Computed values

PET-OMat-S (machine-learned potential) predicts that trigonal TiSi4C5 (space group P3m1, trigonal) has an elastic constant C44 of 56.32 GPa.
DFT (r2SCAN) gives tetragonal niobium phosphide (space group I41md, tetragonal) an elastic constant C44 of 108.1 GPa, a Poisson's ratio (Hill average) of 0.257, a longitudinal speed of sound in a polycrystal of 7.335 km/s, a transverse speed of sound in a polycrystal of 4.197 km/s and an elastic Debye temperature of 551.3 K. Experiment gives NbP (I41md) a C44 of 109 GPa (tetragonal non-centrosymmetric, single crystal, 77 K, ultrasound pulse-echo).
MACE-MPA-0 (machine-learned potential) gives rhombohedral WTaCAl (space group R3m, rhombohedral) an elastic constant C44 of 29.66 GPa, a Poisson's ratio (Hill average) of 0.357, a longitudinal speed of sound in a polycrystal of 4.631 km/s, a transverse speed of sound in a polycrystal of 2.185 km/s and an elastic Debye temperature of 302.0 K.
MACE-MPA-0 (machine-learned potential) predicts that trigonal Al2NP (space group P3m1, trigonal) has an elastic constant C44 of 53.89 GPa, a Poisson's ratio (Hill average) of 0.300, a Vickers hardness (empirical estimate) of 8.209 GPa, a longitudinal speed of sound in a polycrystal of 8.395 km/s, a transverse speed of sound in a polycrystal of 4.485 km/s and an elastic Debye temperature of 602.2 K.
GFN1-xTB (tight binding) predicts that tetragonal Al5PAs4 (space group I-4m2, tetragonal) has an elastic constant C44 of 39.88 GPa, a Poisson's ratio (Hill average) of 0.310, a Vickers hardness (empirical estimate) of 4.463 GPa, a longitudinal speed of sound in a polycrystal of 5.472 km/s, a transverse speed of sound in a polycrystal of 2.873 km/s and an elastic Debye temperature of 343.5 K.
PET-OMat-S (machine-learned potential) gives rhombohedral FeCo2Pd4 (space group R-3m, rhombohedral) an elastic constant C44 of 60.98 GPa.
PET-OMAD-S (machine-learned potential) gives rhombohedral LiAlPI (space group R3m, rhombohedral) an elastic constant C44 of 7.39 GPa, a Poisson's ratio (Hill average) of 0.314, a longitudinal speed of sound in a polycrystal of 3.180 km/s, a transverse speed of sound in a polycrystal of 1.655 km/s and an elastic Debye temperature of 187.7 K.
PET-OMAD-S (machine-learned potential) predicts that hexagonal Ta2ZrN3 (space group P-62m, hexagonal) has an elastic constant C44 of 182.8 GPa.
PET-OMAD-S (machine-learned potential) predicts that trigonal CdZnS2 (space group P3m1, trigonal) has an elastic constant C44 of 19.83 GPa.
MACE-MPA-0 (machine-learned potential) predicts that rhombohedral CdZnSn2O6 (space group R3, rhombohedral) has an elastic constant C44 of 17.75 GPa, a Poisson's ratio (Hill average) of 0.374, a longitudinal speed of sound in a polycrystal of 5.129 km/s, a transverse speed of sound in a polycrystal of 2.303 km/s and an elastic Debye temperature of 331.8 K.
PET-OMAD-S (machine-learned potential) predicts that tetragonal tungsten(VI) oxide (space group P4/nmm, tetragonal) has an elastic constant C44 of 57.70 GPa, a Poisson's ratio (Hill average) of 0.269, a longitudinal speed of sound in a polycrystal of 6.570 km/s, a transverse speed of sound in a polycrystal of 3.695 km/s and an elastic Debye temperature of 508.9 K. As measured, WO3 (phase not stated) has a Debye temperature of 380 K (1 to 55 K, calorimetric, heat capacity).
SevenNet-0 (machine-learned potential) gives rhombohedral CuNbO3 (space group R-3c, rhombohedral) an elastic constant C44 of 68.12 GPa, a highest zone-centre vibration of the computed cell of 782.9 cm⁻¹, a Poisson's ratio (Hill average) of 0.374, a longitudinal speed of sound in a polycrystal of 6.832 km/s, a transverse speed of sound in a polycrystal of 3.063 km/s and an elastic Debye temperature of 456.3 K.
EAM (force field) predicts that CoNi2Pd2 (space group R3m) has an elastic constant C44 of 46.81 GPa, a Poisson's ratio (Hill average) of 0.348, a longitudinal speed of sound in a polycrystal of 4.751 km/s, a transverse speed of sound in a polycrystal of 2.293 km/s and an elastic Debye temperature of 327.9 K.
PET-OMAD-S (machine-learned potential) gives rhombohedral Sn3Si7 (space group R3m, rhombohedral) an elastic constant C44 of 25.58 GPa.
MACE-MPA-0 (machine-learned potential) gives trigonal LuTiSO6 (space group P312, trigonal) an elastic constant C44 of 70.17 GPa.
SevenNet-0 (machine-learned potential) gives hexagonal Ru7Ir3 (space group P-6m2, hexagonal) an elastic constant C44 of 41.18 GPa, a Poisson's ratio (Hill average) of 0.433, a longitudinal speed of sound in a polycrystal of 4.849 km/s, a transverse speed of sound in a polycrystal of 1.663 km/s and an elastic Debye temperature of 232.5 K.
PET-MAD-S 1.6 (machine-learned potential) gives trigonal sulphur (space group P3121, trigonal) (remark: doubtful: it relaxed to a cell whose proportions differ from the given one's by over 8%) an elastic constant C44 of 4.04 GPa, a Poisson's ratio (Hill average) of 0.297, a longitudinal speed of sound in a polycrystal of 2.962 km/s, a transverse speed of sound in a polycrystal of 1.592 km/s and an elastic Debye temperature of 175.1 K. In the lab, S (amorphous, glassy) shows a Poisson's ratio of 0.379 (273 K). In the lab, S (orthorhombic, Fddd) shows a Debye temperature of 165 K (0 to 10 K, calorimetric).
DFT (r2SCAN) predicts that tetragonal NbAl (space group P4/mmm, tetragonal) has an elastic constant C44 of 114.8 GPa.
EAM (force field) predicts that hexagonal Mg2Pd (space group P6222, hexagonal) (remark: doubtful: it relaxed to a cell whose proportions differ from the given one's by over 8%) has an elastic constant C44 of 5.28 GPa, a Poisson's ratio (Hill average) of 0.407, a longitudinal speed of sound in a polycrystal of 4.260 km/s, a transverse speed of sound in a polycrystal of 1.690 km/s and an elastic Debye temperature of 208.4 K.
PET-MAD-S 1.6 (machine-learned potential) predicts that trigonal Cd2HgSe3 (space group P3m1, trigonal) has an elastic constant C44 of 12.32 GPa, a Poisson's ratio (Hill average) of 0.363, a longitudinal speed of sound in a polycrystal of 3.257 km/s, a transverse speed of sound in a polycrystal of 1.508 km/s and an elastic Debye temperature of 164.3 K.
PET-OMat-S (machine-learned potential) predicts that MnPt4 (space group I4/mmm) has an elastic constant C44 of 79.98 GPa, a Poisson's ratio (Hill average) of 0.327, a longitudinal speed of sound in a polycrystal of 3.692 km/s, a transverse speed of sound in a polycrystal of 1.873 km/s and an elastic Debye temperature of 252.4 K.
SevenNet-l3i5 (machine-learned potential) predicts that tetragonal WVGeSi3 (space group P4mm, tetragonal) has an elastic constant C44 of 112.0 GPa.
RPBE gives Mg (space group Fm-3m) an elastic constant C44 of 20.97 GPa, a Poisson's ratio (Hill average) of 0.289, a longitudinal speed of sound in a polycrystal of 5.460 km/s, a transverse speed of sound in a polycrystal of 2.973 km/s and an elastic Debye temperature of 342.9 K. In experiments on Mg (P63/mmc), the Poisson's ratio is 0.29 (polycrystal, 295 K), the longitudinal speed of sound is 5770 m/s (mean value), the transverse speed of sound is 3163 m/s (293 K) and the Debye temperature is 406 K (calorimetric, low-temperature limit, low-temperature calorimetry).
SevenNet-0 (machine-learned potential) predicts that hexagonal InAlSn4As2 (space group P-6m2, hexagonal) has an elastic constant C44 of 19.38 GPa.
DFT (PBE) gives ScYN2 (space group P4/mmm) an elastic constant C44 of 139.3 GPa, a Poisson's ratio (Hill average) of 0.195, a longitudinal speed of sound in a polycrystal of 8.320 km/s, a transverse speed of sound in a polycrystal of 5.120 km/s and an elastic Debye temperature of 711.2 K.
MACE-MPA-0 (machine-learned potential) predicts that trigonal Au2BiAlO4 (space group P-3m1, trigonal) has an elastic constant C44 of 22.61 GPa, a Poisson's ratio (Hill average) of 0.396, a longitudinal speed of sound in a polycrystal of 3.860 km/s, a transverse speed of sound in a polycrystal of 1.605 km/s and an elastic Debye temperature of 221.1 K.
PET-OMat-S (machine-learned potential) predicts that ScCd2 (space group I41/amd) has an elastic constant C44 of 24.29 GPa, a Poisson's ratio (Hill average) of 0.355, a longitudinal speed of sound in a polycrystal of 3.493 km/s, a transverse speed of sound in a polycrystal of 1.657 km/s and an elastic Debye temperature of 198.1 K.
PET-OMat-S (machine-learned potential) gives hexagonal Pd2CoNiGe2 (space group P-6m2, hexagonal) an elastic constant C44 of 49.95 GPa.
GFN1-xTB (tight binding) gives SiSn (space group P-3m1) an elastic constant C44 of 10.60 GPa.
GFN1-xTB (tight binding) gives alpha-Ti (space group P63/mmc) an elastic constant C44 of 46.85 GPa, a Poisson's ratio (Hill average) of 0.337, a longitudinal speed of sound in a polycrystal of 7.230 km/s, a transverse speed of sound in a polycrystal of 3.587 km/s and an elastic Debye temperature of 454.8 K. In experiments on it, the C44 is 46.5 GPa (single crystal), the Poisson's ratio is 0.32 (polycrystal, 295 K), the longitudinal speed of sound is 6070 m/s (298 K), the transverse speed of sound is 3.12 km/s (commercially pure) and the Debye temperature is 415 K (α, A3).
MACE-MPA-0 (machine-learned potential) gives NaCuNb2O6 (space group R3) an elastic constant C44 of 35.71 GPa.
DFT (PBEsol) gives cubic tantalum metal (space group Im-3m, cubic) an elastic constant C44 of 77.15 GPa, a Drude plasma energy (mean over directions) of 9.073 eV, a resistivity times mean free path, ρλ (mean over directions) of 4.137 10⁻¹⁶ Ω m², a Poisson's ratio (Hill average) of 0.349, a longitudinal speed of sound in a polycrystal of 4.225 km/s and a transverse speed of sound in a polycrystal of 2.036 km/s. When it is measured, the C44 is 81.8 GPa (single crystal, 298 K, adiabatic), the plasma energy is 6.2 eV, the Poisson's ratio is 0.36 (bcc), the longitudinal speed of sound is 4100 m/s (bcc) and the transverse speed of sound is 2.039 km/s (300 K, Hill average of single-crystal elastic constants).